DFT results

Q: What does PET-MAD-S 1.6 (machine-learned potential) give for VW3Ge2Si6 (Cm)?
A: The GH is 160.7 GPa and the Hill-averaged Young's modulus is 375.1 GPa.

Task: estimate the PET-OMAD-S (machine-learned potential) result for Hf3ZrO8 (Amm2) (+2.25% shear strain between [010] and [100]).
Answer: strain energy 2.958 meV/atom and stress in shear 3.856 GPa

Q: What does PBE+D3 give for Ga4AlAs5 (Imm2) (-2.25% uniaxial strain along [100], other dimensions held)?
A: The orientationally averaged effective hole mass (harmonic average) is 0.108 m_e.

Task: estimate the GGA-PBE result for LaPd3N2I2 (Cc).
Answer: mass per unit volume 6.334 g/cm³, avg. NN distance rNN 2.220 Å, unit-cell edge length a 11.63 Å, b-axis length 11.67 Å, cell length c 5.903 Å and angle β between the conventional lattice vectors a and c 104.4 degrees

Q: What does GGA-PBE give for cubic stannic oxide (Pa-3) (at 6 GPa)?
A: The mean atomic volume is 11.1 A^3/atom.
Experiment gives SnO2 (P42/mnm) at ambient pressure a volume of 11.91 Å³/atom (diffraction).

Task: estimate the GGA-PBE result for KLaNb2O6 (P4/mmm) (-0.5% biaxial strain in the (100) plane).
Answer: mean atomic volume 13.2 A^3/atom

Task: estimate the SCAN result for Sc5InN6 (C2/m).
Answer: conduction-band effective mass 0.36 m_e

Task: estimate the GGA-PBE result for TaVO4 (Cmmm) (remark: doubtful: it includes the strain energy of another functional's geometry).
Answer: ΔHf -2.71 eV per atom